First-principles data

With hybrid DFT (HSE06), we obtain for Zn3AuSc3Si2 (P-62m, #189) a density of states within about 0.2 eV of the Fermi level of 0.175 states/eV per atom.
Calculations on MoScB2 (Amm2, #38) with DFT-PBEsol yield a density of states within about 0.2 eV of the Fermi level of 0.376 states/eV per atom, a mean Fermi velocity of 4.307 10⁵ m/s, a shear modulus (Hill average) of 171.3 GPa, a Young's modulus (Hill average) of 404.8 GPa, a Drude plasma energy (mean over directions) of 4.400 eV and a resistivity times mean free path, ρλ (mean over directions) of 12.51 10⁻¹⁶ Ω m².
With mBEEF, we obtain for α-Bi (+0.8% biaxial strain in the (11-20) plane) a density of states within about 0.2 eV of the Fermi level of 0.084 states/eV per atom, an energy relative to the unstrained cell of -0.073 meV/atom and a mean in-plane stress, positive in tension of 0.512 GPa.
With hybrid DFT (HSE06), we obtain for Ni2PdCo2 (C2/m, #12) a density of states within about 0.2 eV of the Fermi level of 0.268 states/eV per atom, a spin polarisation near the Fermi level of -16.09 % and a largest spin moment on one atom of 2.350 μB.
With LAK, we obtain for Ni2Pd2GeSi (P4mm, #99) a density of states within about 0.2 eV of the Fermi level of 0.148 states/eV per atom.
Calculations on Zn6CuV (P4/mmm, #123) with hybrid DFT (HSE06) yield a density of states within about 0.2 eV of the Fermi level of 0.304 states/eV per atom, a shear modulus (Hill average) of 54.34 GPa, a Young's modulus (Hill average) of 139.0 GPa, an elastic constant C11 of 190.5 GPa, an elastic constant C12 of 38.94 GPa and an elastic constant C13 of 86.79 GPa.
Calculations on Ir2HfSi2 (I4/mmm, #139) with SCAN yield a density of states within about 0.2 eV of the Fermi level of 0.290 states/eV per atom.
Calculations on NbNiTe (P3m1, #156) with r2SCAN+rVV10 yield a density of states within about 0.2 eV of the Fermi level of 0.762 states/eV per atom, a mean Fermi velocity of 2.966 10⁵ m/s, a shear modulus (Hill average) of 33.59 GPa, a Young's modulus (Hill average) of 92.00 GPa, an elastic constant C11 of 215.3 GPa and an elastic constant C12 of 109.3 GPa.
With DFT (r2SCAN), we obtain for Cu4Sc3Si2 (P-62m, #189) (on the lattice of Sc3Zn4Si2) a density of states within about 0.2 eV of the Fermi level of 0.558 states/eV per atom.
Calculations on Sn2WNb5 (P-4m2, #115) with DFT (LDA) yield a density of states within about 0.2 eV of the Fermi level of 1.091 states/eV per atom.
With HSE12s, we obtain for GaInPt2 (P4/mmm, #123) a density of states within about 0.2 eV of the Fermi level of 0.308 states/eV per atom.
Calculations on SrMnRhP2 (I-4m2) with hybrid DFT (HSE06) yield a density of states within about 0.2 eV of the Fermi level of 0.326 states/eV per atom.
With BEEF-vdW, we obtain for PtTa (P4/mmm, #123) a density of states within about 0.2 eV of the Fermi level of 0.611 states/eV per atom, a mean Fermi velocity of 5.917 10⁵ m/s, a shear modulus (Hill average) of 111.7 GPa, a Young's modulus (Hill average) of 289.7 GPa, an elastic constant C11 of 436.9 GPa and an elastic constant C12 of 98.48 GPa.
Calculations on LaPtNi (Imma) with DFT-PBEsol yield a density of states within about 0.2 eV of the Fermi level of 0.515 states/eV per atom, a shear modulus (Hill average) of 51.95 GPa, a Young's modulus (Hill average) of 138.8 GPa, a Drude plasma energy (mean over directions) of 3.122 eV, a resistivity times mean free path, ρλ (mean over directions) of 20.37 10⁻¹⁶ Ω m² and a Poisson's ratio (Hill average) of 0.336.
Calculations on Pt3V (Pm-3m, #221) (-1% uniaxial strain along [111]) with r2SCAN+SOC yield a density of states within about 0.2 eV of the Fermi level of 0.931 states/eV per atom, a largest spin moment on one atom of 1.674 μB and a largest orbital moment on one atom, in size of 0.046 μB. Measurements on unstrained Pt3V (phase not stated) find an ordered moment of 1 μB (for V, 1.7 K, atomically ordered).
Calculations on In3AsSb2 (P3m1, #156) with DFT-PBEsol yield a density of states within about 0.2 eV of the Fermi level of 0.048 states/eV per atom.
Calculations on Bi3Ga2In (I-4m2, #119) with SG4 yield a density of states within about 0.2 eV of the Fermi level of 0.121 states/eV per atom.
With r2SCAN+rVV10, we obtain for Ti3CuRh2 (Cmmm, #65) a density of states within about 0.2 eV of the Fermi level of 0.783 states/eV per atom.
With HISS, we obtain for Al3PtWTi (Amm2, #38) (-2% uniaxial strain along [010]) a density of states within about 0.2 eV of the Fermi level of 0.194 states/eV per atom, an energy relative to the unstrained cell of 2.791 meV/atom and a uniaxial stress, positive in tension of -3.217 GPa.
With r2SCAN-L, we obtain for NiFeSe2 (P-4m2) (remark: not the ground state) a density of states within about 0.2 eV of the Fermi level of 0.960 states/eV per atom, a mean Fermi velocity of 2.720 10⁵ m/s, a spin polarisation near the Fermi level of 3.31 % and a largest spin moment on one atom of 2.735 μB.
Calculations on AlFeCo2 (Fm-3m, #225) (+1.5% uniaxial strain along [111], other dimensions held) with optB88-vdW yield a density of states within about 0.2 eV of the Fermi level of 0.280 states/eV per atom, a mean Fermi velocity of 6.019 10⁵ m/s, a spin polarisation near the Fermi level of 53.87 %, a largest spin moment on one atom of 2.709 μB, an energy relative to the unstrained cell of 2.706 meV/atom and a uniaxial stress, positive in tension of 5.109 GPa. In the lab, CoFe0.5Al0.5 (Pm-3m) shows an ordered moment of 2.68 μB (film, 10 nm, for Fe, 300 K, XMCD sum rules).
With hybrid DFT (HSE06), we obtain for WCoPt (Imm2) a density of states within about 0.2 eV of the Fermi level of 0.453 states/eV per atom and a mean Fermi velocity of 6.602 10⁵ m/s.
With hybrid DFT (HSE06), we obtain for GaMg2 (P4/nmm, #129) (on the lattice of Mg2Si) a density of states within about 0.2 eV of the Fermi level of 0.341 states/eV per atom.
With hybrid DFT (HSE06), we obtain for CdTa2C (P6_3/mmc, #194) a density of states within about 0.2 eV of the Fermi level of 0.214 states/eV per atom.